Zr₅TiO₂ [P222₁, #17]
functional: GGA-PBEsol
net magnetization: 0.00 μ_B/atom

Mo₄Ni₃Ga₂ [I4/mmm, #139]
functional: GGA-PBE
atomic volume: 14.0 Å³/atom

AuAlSe2 [I-42d]
functional: GGA-PBE
atomic volume: 24.9 Å³/atom

Rb₂CoSe₂ [Ibam, #72]
functional: r²SCAN
density: 4.05 g/cc
energy relative to competing phases: -51 meV per atom
cohesive energy Ec: 3.25 eV per atom

Ca4Bi2N [I4/mmm]
functional: GGA-PBE
ΔHf: -0.91 eV per atom

KRh₃B₂ [P6/mmm, #191]
functional: r²SCAN
atomic volume: 13.3 Å³/atom

NaNb₃O₆ [P6₃22, #182]
functional: r²SCAN
density: 4.87 g/cc
energy relative to competing phases: 150 meV per atom
cohesive energy Ec: 6.30 eV per atom

Heusler AgAuZn₂, (110)-oriented surface
functional: r²SCAN
workfunction: 4.72 eV

KPF₆ [R3̄, #148]
functional: r²SCAN0
atomic volume: 12.8 Å³/atom
measured: KPF6 (Pa-3): volume = 14.32 Å³/atom (diffraction)

BeCr₂O₄ [Fd3̄m, #227]
functional: r²SCAN+U
largest local moment: 2.38 μ_B
μ0M: 0.00 T
ferromagnetic stabilization energy relative to the lowest competing magnetic order: -128 meV per magnetic atom
measured: BeCr2O4 (olivine, Pnma): ordered moment = 2.8 μB (for Cr, Cr II site, neutron diffraction)

La₂MnCrO₆ [C2/m, #12]
functional: r²SCAN+U
density: 6.64 g/cc
energy relative to competing phases: 21 meV per atom

ilmenite AgSbO₃ [R3̄, #148]
functional: r²SCANh
computed smallest direct gap: 1.65 eV
computed SOC-corrected band gap: 1.58 eV
density: 6.72 g/cc
energy relative to competing phases: 25 meV per atom
measured: optical gap = 2.5 eV (at room temperature, by spectroscopic ellipsometry, on a pressed pellet); AgSbO3 (Fd-3m): optical gap = 2.3 eV (at room temperature, by spectroscopic ellipsometry, on a polished pressed pellet)

MnVO₃ [Cc, #9]
functional: PBE+U
largest local moment: 4.13 μ_B
μ0M: 0.00 T
ferromagnetic stabilization energy relative to the lowest competing magnetic order: -7 meV per magnetic atom

MnTcO₃ [P1̄, #2]
functional: r²SCAN+U+rVV10
largest local moment: 4.02 μ_B
μ0M: 0.00 T
ferromagnetic stabilization energy relative to the lowest competing magnetic order: -110 meV per magnetic atom

Lu4Ni [P21/c]
functional: GGA-PBE
atomic volume: 25.1 Å³/atom

LaCu₂BS₄ [I4̄2m, #121]
functional: r²SCAN
atomic volume: 17.4 Å³/atom